Calculations on NbCsB2O6 (Pmn21, #31) with BLYP yield a volume of 16 Å³/atom. In the lab, it shows a volume of 14.58 Å³/atom (diffraction).

Calculations on carlinite (Tl2S) with PBE+D3 yield a volume of 29 Å³/atom. In experiments on Tl2S (R3), the volume is 28.71 Å³/atom (diffraction).

With r2SCAN+D4, we obtain for LiCsSO4 (Pnma, #62) a volume of 16 Å³/atom. Measurements on LiCsSO4 (Pnma) find a volume of 16.25 Å³/atom (diffraction).

With RPBE, we obtain for InGdBa2Te5 (Cmc21, #36) a volume of 40 Å³/atom. Measurements on it find a volume of 35.32 Å³/atom (153 K, diffraction).

With DFT-HSE06, we obtain for Bi4Ge3O12 (I-43d, #220) a volume of 16 Å³/atom. In experiments on Bi4Ge3O12 (I-43d), the volume is 15.34 Å³/atom (diffraction).

Calculations on EuIr2Si2 (I4/mmm) with rev-vdW-DF2 yield a volume of 17 Å³/atom. Experiment gives EuIr2Si2 (I4/mmm) a volume of 16.78 Å³/atom (diffraction).

Calculations on Os (P63/mmc, #194) with LAK yield a volume of 14 Å³/atom. Measurements on it find a volume of 13.99 Å³/atom (diffraction).

With DFT-PBE, we obtain for B27 FeB a volume of 8 Å³/atom. In experiments on it, the volume is 8.23 Å³/atom (300 K, diffraction).